formula & space group & system & method & remark & result & experiment \\
\hline
Ta2O5 & C2/m, No. 12 & +1.6% [001] uniaxial strain & evGW@r2SCAN & - & calculated smallest direct gap 6.231 eV & unstrained Ta2O5 (Amm2): band gap 4.0 eV (powder, diffuse reflectance) \\
HfFeNi6 & P4/mmm & +2% uniaxial strain along [001], other dimensions held & OFR2 & - & net magnetic moment 0.61 μB per atom & - \\
Ag3PO4 & P-43n & +2.25% biaxial strain in the (001) plane, other dimensions held & PBEsol+D3(BJ) & doubtful: the gap is so narrow that the bands may be crossed or inverted & calculated band gap 0.09 eV & - \\
CS2 & Pbcn, No. 60 & - & r2SCAN+D3(BJ) & - & volume 26.4 Å³ per atom & - \\
KCNS & Pbcm, No. 57 & uniaxial ε_[100] = +3%, ε_⊥ = 0 & DFT-LDA & - & mean electron effective mass 0.81 electron masses & - \\
Ir3Pt4Cu & P4/mmm, No. 123 & - & r2SCAN+rVV10 & - & calculated band gap 0.00 eV & - \\
CaPb2Te3 & C2/m, No. 12 & - & PET-MAD-S 1.6 (machine-learned potential) & - & shear modulus (Hill average) 21.70 GPa; Young's modulus (Hill average) 54.90 GPa; highest zone-centre vibration of the computed cell 160.7 cm⁻¹; energy relative to the Immm order 5.045 meV/atom; Poisson's ratio (Hill average) 0.265; longitudinal speed of sound in a polycrystal 3.165 km/s & - \\
Sc6AlSn & P4/mmm & +1.5% shear strain between [001] and [100] & r2SCAN-L & - & density of states within about 0.2 eV of the Fermi level 1.775 states/eV per atom; energy relative to the unstrained cell 0.823 meV/atom; shear stress 0.778 GPa & - \\
Sn2TeSe & P-6m2, No. 187 & - & SevenNet-l3i5 (machine-learned potential) & - & volume 30.5 Å³ per atom & - \\
Ti6Co4Si3Ge3 & Amm2, No. 38 & - & DFT (PBEsol) & - & formation energy -0.73 eV per atom & - \\
CaAgSe2 & P4/mmm, No. 123 & - & DFT (r2SCAN) & - & formation energy -1.12 eV per atom & - \\
InGeTe3 & R-3 & - & DFT-LDA & - & calculated band gap 0.43 eV & - \\
Ca2Ir4InGe3 & P-4m2, No. 115 & - & rev-vdW-DF2 & - & density of states within about 0.2 eV of the Fermi level 0.441 states/eV per atom & - \\
YCr2AlO6 & R3 & - & DFT (PBEsol) & - & formation energy -2.60 eV per atom & - \\
Cr3IrN & Pm-3m, No. 221 & - & PET-OMat-S (machine-learned potential) & - & shear modulus (Hill average) 131.2 GPa; Young's modulus (Hill average) 330.4 GPa; elastic constant C11 452.2 GPa; elastic constant C12 116.2 GPa; elastic constant C44 111.2 GPa; Poisson's ratio (Hill average) 0.259 & - \\
NaAgTlAlS4 & I-4, No. 82 & at the lattice parameters of CuAgTlAlS4 & WC & - & mean electron effective mass 0.28 electron masses & - \\